{"formula": "orthorhombic ordered Hf0.5Zr0.5O2 (100)", "sg": "Pmmn, No. 59", "case": "3.6 Å thin film", "xc": "HSE06@PBE", "ionization energy [eV]": 7.27}
{"formula": "corundum-type In2O3 (0001)", "case": "9.7 Å thin film", "measured": "bulk In2O3 (Ia-3): optical gap = 3.7 eV (roughly, the onset of strong absorption, above a weak onset, at an unstated temperature)", "xc": "HSE06@PBE", "theoretical smallest direct gap [eV]": 2.798}